First-principles data

r2SCAN run on In5GaSb5As (space group P3m1) finished: V/N = 33.1 Å³ per atom
r²SCAN+D3(BJ) run on C7H7BrN2S (space group P-1) finished: V/N = 11.6 Å³ per atom [measured: volume = 11.90 Å³/atom (100 K, diffraction)]
r2SCAN run on As4Te3 (space group R-3m) finished: V/N = 26.7 Å³ per atom
PBEsol run on Hf3ZrFe4 (space group P4/mmm) finished: V/N = 14.9 Å³ per atom
MEAM (force field) run on Fe2Mn (space group Cmcm) finished: V/N = 12.0 Å³ per atom
PET-OMAD-S+D3(BJ) (machine-learned potential) run on C6H6N4O2 (space group P-1), biaxially strained by +1.5% in the (001) plane finished: V/N = 8.9 Å³ per atom [measured: unstrained C6H6N4O2 (P-1): volume = 9.31 Å³/atom (153 K, diffraction)]
r2SCAN run on Ta5NbMo6 (space group Immm), biaxially strained by -4.5% in the (100) plane finished: V/N = 16.0 Å³ per atom
PET-OMat-S (machine-learned potential) run on HfSc2PdCu2Zn3 (space group Amm2), biaxially strained by -0.75% in the (001) plane finished: V/N = 16.5 Å³ per atom
r2SCAN run on Cr2TaHfC4 (space group P2/m) (remark: not the ground state) finished: V/N = 10.4 Å³ per atom
PBEsol run on Ca8Zn6CdSn (space group Cmmm) finished: V/N = 24.6 Å³ per atom
PET-OMAD-S (machine-learned potential) run on Cs2ZnCl3F2 (space group Amm2) finished: V/N = 26.5 Å³ per atom
PBEsol run on PdFe15 (space group Pm-3m) finished: V/N = 11.4 Å³ per atom
PBEsol run on LuHfNO2 (space group Imma) finished: V/N = 12.5 Å³ per atom
PET-OMAD-S (machine-learned potential) run on SnGe3Se4 (space group Pmmm) finished: V/N = 22.7 Å³ per atom
r2SCAN run on Sn (space group C2/m) finished: V/N = 36.8 Å³ per atom [measured: Sn (I41/amd): volume = 27.05 Å³/atom (diffraction)]
PET-OMat-S (machine-learned potential) run on Hf2ZrVN4 (space group Pmmm) finished: V/N = 11.2 Å³ per atom